Calculated properties

[r2SCAN meta-GGA] MgPb3GeTe5 (No. 160): ρ = 7.159 g cm⁻³, average nearest-neighbor distance = 3.111 Å, lattice parameter a = 4.448 Å, cell length c = 55.10 Å, mean distance between the germanium site and the 6 closest atoms = 3.037 Å
[r2SCAN meta-GGA] Sc3Si (No. 194): ρ = 3.401 g cm⁻³, average nearest-neighbor distance = 2.949 Å, lattice parameter a = 6.166 Å, cell length c = 4.832 Å, mean distance between the silicon site and the 12 closest atoms = 3.020 Å
[r2SCAN meta-GGA] Y4AsS3 (I4/mmm): ρ = 4.962 g cm⁻³, average nearest-neighbor distance = 2.799 Å, lattice parameter a = 5.609 Å, cell length c = 11.21 Å, mean distance between the arsenic site and the 6 closest atoms = 2.806 Å
[r2SCAN meta-GGA] Au3PdN (No. 221): ρ = 15.04 g cm⁻³, average nearest-neighbor distance = 2.319 Å, lattice parameter a = 4.282 Å, mean distance between the gold site and the 2 closest atoms = 2.141 Å
[r2SCAN meta-GGA] VNb4 (C2/m): ρ = 8.201 g cm⁻³, average nearest-neighbor distance = 2.744 Å, lattice parameter a = 13.36 Å, b = 4.577 Å, cell length c = 2.825 Å, β angle of the conventional unit cell = 97.97 degrees
[r2SCAN meta-GGA] BAl2N3 (No. 9): ρ = 3.366 g cm⁻³, average nearest-neighbor distance = 1.689 Å, lattice parameter a = 5.032 Å, b = 8.808 Å, cell length c = 5.006 Å, β angle of the conventional unit cell = 108.2 degrees
[r2SCAN meta-GGA] SnZnAuTi (No. 47): ρ = 10.22 g cm⁻³, average nearest-neighbor distance = 2.843 Å, lattice parameter a = 4.001 Å, b = 4.040 Å, cell length c = 4.312 Å, mean distance between the tin site and the 12 closest atoms = 2.913 Å
[r2SCAN meta-GGA] Al3Rh2Ir (No. 65): ρ = 9.989 g cm⁻³, average nearest-neighbor distance = 2.577 Å, lattice parameter a = 4.219 Å, b = 12.65 Å, cell length c = 2.984 Å, mean distance between the rhodium site and the 8 closest atoms = 2.582 Å
[r2SCAN meta-GGA] CuPt2Mg3 (No. 65): ρ = 9.458 g cm⁻³, average nearest-neighbor distance = 2.709 Å, lattice parameter a = 4.221 Å, b = 12.71 Å, cell length c = 3.447 Å, mean distance between the platinum site and the 14 closest atoms = 2.908 Å
[r2SCAN meta-GGA] Cu4S3O (No. 121): ρ = 4.829 g cm⁻³, average nearest-neighbor distance = 2.101 Å, lattice parameter a = 4.642 Å, cell length c = 11.69 Å, O–neighbour distance averaged over the 4 closest atoms = 2.018 Å, S–neighbour distance averaged over the 4 closest atoms = 2.265 Å
[r2SCAN meta-GGA] Mg2HgBeSe4 (No. 160): ρ = 4.827 g cm⁻³, average nearest-neighbor distance = 2.459 Å, lattice parameter a = 4.086 Å, cell length c = 40.98 Å, mean first-shell distance ⟨R⟩ for the Se site = 2.525 Å
[r2SCAN meta-GGA] CsLuO2 (P63/mmc): ρ = 7.936 g cm⁻³, average nearest-neighbor distance = 2.480 Å, lattice parameter a = 3.472 Å, cell length c = 13.62 Å, mean distance between the cesium site and the 6 closest atoms = 3.050 Å [expt.: CsLuO2 (phase not stated): density = 7.8 g/cm³]
[r2SCAN meta-GGA] RhCaP (No. 194): ρ = 4.934 g cm⁻³, average nearest-neighbor distance = 2.568 Å, lattice parameter a = 3.949 Å, cell length c = 8.671 Å, mean distance between the rhodium site and the 3 closest atoms = 2.280 Å
[r2SCAN meta-GGA] Al3Cu2AgZr2Sc (No. 38): ρ = 5.803 g cm⁻³, average nearest-neighbor distance = 2.623 Å, lattice parameter a = 4.080 Å, b = 11.46 Å, cell length c = 6.652 Å, mean distance between the silver site and the 9 closest atoms = 2.713 Å
[r2SCAN+rVV10] PbCdSSe (No. 187): ρ = 7.292 g cm⁻³, average nearest-neighbor distance = 2.866 Å, lattice parameter a = 4.029 Å, cell length c = 13.95 Å, mean distance between the cadmium site and the 7 closest atoms = 2.851 Å
[HSE06 hybrid DFT] Mg3Zn2S3Se2 (Cm): ρ = 3.322 g cm⁻³, average nearest-neighbor distance = 2.411 Å, lattice parameter a = 13.37 Å, b = 4.003 Å, cell length c = 9.877 Å, β angle of the conventional unit cell = 120.0 degrees
[r2SCAN meta-GGA] Ca5S4Se (I4/mmm): ρ = 2.841 g cm⁻³, average nearest-neighbor distance = 2.846 Å, lattice parameter a = 4.070 Å, cell length c = 28.76 Å, mean distance between the calcium site and the 6 closest atoms = 2.877 Å
[HSE06 hybrid DFT] WPtCaO6 (No. 149): ρ = 7.314 g cm⁻³, average nearest-neighbor distance = 1.979 Å, lattice parameter a = 5.181 Å, cell length c = 5.030 Å, mean distance between the calcium site and the 6 closest atoms = 2.393 Å
[HSE06 hybrid DFT] W4InAlCu2O16 (No. 5): ρ = 7.718 g cm⁻³, average nearest-neighbor distance = 1.862 Å, lattice parameter a = 9.496 Å, b = 11.63 Å, cell length c = 4.911 Å, β angle of the conventional unit cell = 90.83 degrees
[r2SCAN meta-GGA] Sc2ZnAg (Fm-3m): ρ = 5.666 g cm⁻³, average nearest-neighbor distance = 2.926 Å, lattice parameter a = 6.757 Å, mean distance between the silver site and the 8 closest atoms = 2.926 Å
[r2SCAN meta-GGA] MgYLa2 (No. 47): ρ = 4.876 g cm⁻³, average nearest-neighbor distance = 3.525 Å, lattice parameter a = 3.775 Å, b = 4.847 Å, cell length c = 7.277 Å, mean distance between the magnesium site and the 12 closest atoms = 3.589 Å
[r2SCAN meta-GGA] Al3B2As5 (No. 44): ρ = 4.181 g cm⁻³, average nearest-neighbor distance = 2.213 Å, lattice parameter a = 3.726 Å, cell length c = 5.437 Å, mean distance between the aluminum site and the 4 closest atoms = 2.431 Å
[r2SCAN meta-GGA] CdKSbBr5Cl (No. 1): ρ = 3.733 g cm⁻³, average nearest-neighbor distance = 2.782 Å, lattice parameter a = 7.106 Å, b = 7.118 Å, cell length c = 7.127 Å, Cl–neighbour distance averaged over the 2 closest atoms = 2.670 Å
[r2SCAN meta-GGA] pyrite-type NiAs2 (Pa-3): ρ = 7.292 g cm⁻³, average nearest-neighbor distance = 2.389 Å, lattice parameter a = 5.748 Å, Ni–neighbour distance averaged over the 6 closest atoms = 2.389 Å [expt.: density = 7.24 g/cm³ (pyrite, 298 K), a = 5.763 Å (pyrite, 298 K)]
[r2SCAN meta-GGA] TaV2MoP4 (Pmm2): ρ = 7.348 g cm⁻³, average nearest-neighbor distance = 2.426 Å, lattice parameter a = 3.187 Å, b = 3.214 Å, cell length c = 11.09 Å, mean distance between the vanadium site and the 6 closest atoms = 2.410 Å
[r2SCAN meta-GGA] YSbO4 (No. 14): ρ = 5.837 g cm⁻³, average nearest-neighbor distance = 2.009 Å, lattice parameter a = 5.832 Å, b = 4.932 Å, cell length c = 5.726 Å, β angle of the conventional unit cell = 108.4 degrees
[GGA-PBEsol] PdPtZr2Si2 (No. 187): ρ = 8.992 g cm⁻³, average nearest-neighbor distance = 2.584 Å, lattice parameter a = 4.182 Å, cell length c = 6.584 Å, mean distance between the silicon site and the 3 closest atoms = 2.415 Å
[r2SCAN meta-GGA] CaO (No. 194): ρ = 2.816 g cm⁻³, average nearest-neighbor distance = 2.307 Å, lattice parameter a = 3.996 Å, cell length c = 4.782 Å, mean distance between the calcium site and the 5 closest atoms = 2.341 Å [expt.: CaO (lime, cubic, Fm-3m): density = 3.4 g/cm³]
[r2SCAN meta-GGA] KAuC2 (P4/mmm): ρ = 4.600 g cm⁻³, average nearest-neighbor distance = 1.881 Å, K–neighbour distance averaged over the 8 closest atoms = 3.070 Å
[r2SCAN meta-GGA] Ag2ZnPbS4 (I-4): ρ = 5.396 g cm⁻³, average nearest-neighbor distance = 2.414 Å, lattice parameter a = 5.838 Å, cell length c = 11.13 Å, mean distance between the lead site and the 4 closest atoms = 2.543 Å
[HSE06 hybrid DFT] Nb2Ca3O8 (No. 12): ρ = 3.769 g cm⁻³, average nearest-neighbor distance = 1.936 Å, lattice parameter a = 10.55 Å, b = 5.907 Å, cell length c = 6.672 Å, β angle of the conventional unit cell = 113.2 degrees [expt.: Nb2Ca3O8 (phase not stated): density = 4.23 g/cm³]
[r2SCAN meta-GGA] AuBr (No. 141): ρ = 7.818 g cm⁻³, lattice parameter a = 7.155 Å, cell length c = 9.188 Å [expt.: a = 6.94, c = 9.252 Å (diffraction); AuBr (phase not stated): density = 7.9 g/cm³]